Simulation summary

With r2SCAN+D3(BJ), we obtain for 1T-PtSe2 (under uniaxial strain of +0.5% in the [11-20] direction) a unit-cell edge length a of 3.734 angstrom, a lattice parameter c of 5.178 angstrom, a mass per unit volume of 9.347 g/cc, a ⟨dNN⟩ of 2.513 angstrom, a min. Se–1NN distance of 2.513 angstrom and a maximum first-shell Se–neighbour separation r_max of 2.517 angstrom. Experimentally, unstrained PtSe2 (CdI2 type, P-3m1) has a = 3.732, c = 5.072 Å. Experimentally, unstrained PtSe2 (P-3m1) has a density of 9.53 g/cm³.
With DFT-r2SCAN, we obtain for Si4CSn2Ge (P1) (Cm order with 100% unlike pairs) a unit-cell edge length a of 3.884 angstrom, a b lattice parameter of 6.636 angstrom, a lattice parameter c of 6.842 angstrom, a mass per unit volume of 4.332 g/cc and a ⟨dNN⟩ of 2.251 angstrom.
With DFT-r2SCAN, we obtain for Ti2Ir2SiGe (P2_1/m, #11) (at a pressure of 8 GPa) a unit-cell edge length a of 6.183 angstrom, a b lattice parameter of 3.845 angstrom, a lattice parameter c of 7.239 angstrom, a mass per unit volume of 11.21 g/cc, a ⟨dNN⟩ of 2.458 angstrom and a mean Ir-site bond distance (CN = 12) of 2.724 angstrom.
Calculations on C4Cl6Ge2O4Ru (P21/c) (at 4 GPa) with HSE06+D3 yield a unit-cell edge length a of 7.874 angstrom, a b lattice parameter of 9.387 angstrom, a lattice parameter c of 10.92 angstrom, a mass per unit volume of 3.050 g/cc, a ⟨dNN⟩ of 1.657 angstrom and a min. O–1NN distance of 1.128 angstrom. As measured, C4Cl6Ge2O4Ru (P21/c) has b = 10.025 Å (X-ray diffraction, on the paper's own axes).
With DFT-PBEsol, we obtain for MnRu4Ge3 (I4/mmm, #139) a unit-cell edge length a of 4.221 angstrom, a lattice parameter c of 11.93 angstrom, a mass per unit volume of 10.58 g/cc and a ⟨dNN⟩ of 2.562 angstrom.
Calculations on C14H12N2O4 (P-1, #2) (+1.6% biaxial strain parallel to (001)) with HSE06+D3 yield a unit-cell edge length a of 3.905 angstrom, a b lattice parameter of 8.994 angstrom, a lattice parameter c of 9.439 angstrom, a mass per unit volume of 1.484 g/cc, a ⟨dNN⟩ of 1.131 angstrom and a min. O–1NN distance of 1.049 angstrom. In experiments on C14H12N2O4 (P-1), a = 3.875, b = 8.906, c = 10.016 Å (on the paper's own axes).
Calculations on In3Ga4BSb8 (P3m1, #156) (under uniaxial strain of +1.2% in the [11-20] direction) with DFT-r2SCAN yield a unit-cell edge length a of 4.359 angstrom, a lattice parameter c of 28.98 angstrom, a mass per unit volume of 5.556 g/cc, a ⟨dNN⟩ of 2.639 angstrom, a min. Sb–1NN distance of 2.320 angstrom and a maximum first-shell Sb–neighbour separation r_max of 2.831 angstrom.
With DFT-PBEsol, we obtain for PtNi4 (I4/m, #87) (+0.8% biaxial strain parallel to (001)) a unit-cell edge length a of 5.689 angstrom, a lattice parameter c of 3.541 angstrom, a mass per unit volume of 12.46 g/cc, a ⟨dNN⟩ of 2.492 angstrom, a min. Ni–1NN distance of 2.480 angstrom and a maximum first-shell Ni–neighbour separation r_max of 2.579 angstrom.